{"compound": "Al4N2PSb", "space_group": "Cm", "method": "r2SCAN", "D_calc [g/cc]": 3.853, "avg. NN distance rNN [Å]": 2.074, "unit-cell parameter a [Å]": 13.09, "unit cell dimension b [Å]": 3.315, "c-axis length [Å]": 5.818, "lattice angle β of the conventional cell [degrees]": 99.61}
{"compound": "BaZnSi₃", "space_group": "I4mm", "method": "LDA", "atomic volume [Å³ per atom]": 19.5}
{"compound": "M'-yttrium tantalate", "space_group": "P2/c", "system": "under biaxial strain of -1% in the (010) plane", "method": "PBEsol", "elastic strain energy [meV per atom]": 2.701, "half-trace of the in-plane stress tensor (compression negative) [GPa]": -3.628}
{"compound": "lanthanum oxybromide", "space_group": "P4/nmm", "method": "r2SCAN", "atomic volume [Å³ per atom]": 21.8, "lab value": "volume = 21.07 Å³/atom (diffraction)"}